C14 HfOs2: theory against experiment

Debye temperature: calculated: DFT-r2SCAN 300 K | expt.: 318 K (polycrystal, calorimetric, low-temperature heat capacity)
Lattice constant a: calculated: DFT-r2SCAN 5.173 Å; DFT-PBE 5.209 Å | expt.: 5.184 Å (C14); 5.189 Å (polycrystal, powder X-ray diffraction)
Band gap: calculated: r²SCAN+rVV10 0.00 eV; DFT (LDA) 0.00 eV; DFT-HSE06 0.00 eV; DFT-r2SCAN 0.00 eV; PBE+rVV10L 0.00 eV; DFT-PBEsol 0.00 eV; revTPSS 0.00 eV; DFT-PBE 0.00 eV | expt.: 0 eV (C14, a metal, no gap)
Lattice constant c: calculated: DFT-r2SCAN 8.533 Å; DFT-PBE 8.569 Å | expt.: 8.468 Å (C14); 8.492 Å (MgZn2 type (C14)); 8.487 Å (polycrystal, powder X-ray diffraction)